r2SCAN+rVV10 predicts that HfGeS in P4/nmm, no. 129 has an incompressibility of 138 GPa. r2SCAN predicts that Fe$_{3}$Co$_{4}$Ge$_{2}$ in P$\bar{3}$m1, no. 164 has an incompressibility of 180 GPa. r2SCAN gives Al3SeS3 in I-43m an incompressibility of 72 GPa. r2SCAN+rVV10 predicts that Cs$_{13}$Nb$_{2}$In$_{6}$As$_{10}$ in P$\bar{1}$, no. 2 has an incompressibility of 17 GPa. r2SCAN gives Gd$_{2}$RhSi$_{3}$ in P6/mmm, no. 191 an incompressibility of 109 GPa. r2SCAN predicts that Zr8CO3 in C2/m has an incompressibility of 161 GPa. r2SCAN predicts that NaPrO$_{2}$ in I4$_{1}$/amd, no. 141 has an incompressibility of 90 GPa. r2SCAN+rVV10 gives AgHg$_{2}$InTe$_{4}$ in I$\bar{4}$2m, no. 121 an incompressibility of 44 GPa. r2SCAN gives In$_{2}$O$_{3}$ in Pbcn, no. 60 an incompressibility of 183 GPa. In the lab, In2O3 (Ia-3) shows a bulk modulus of 184 GPa (powder, synchrotron XRD in diamond anvil cell at room temperature). r2SCAN+rVV10 predicts that Re3Se4Br in P21/c has an incompressibility of 25 GPa. r2SCAN gives Sc$_{3}$Rh$_{4}$Zn in R$\bar{3}$m, no. 166 an incompressibility of 157 GPa. r2SCAN+rVV10 predicts that NaBa$_{3}$In in Cmcm, no. 63 has an incompressibility of 14 GPa.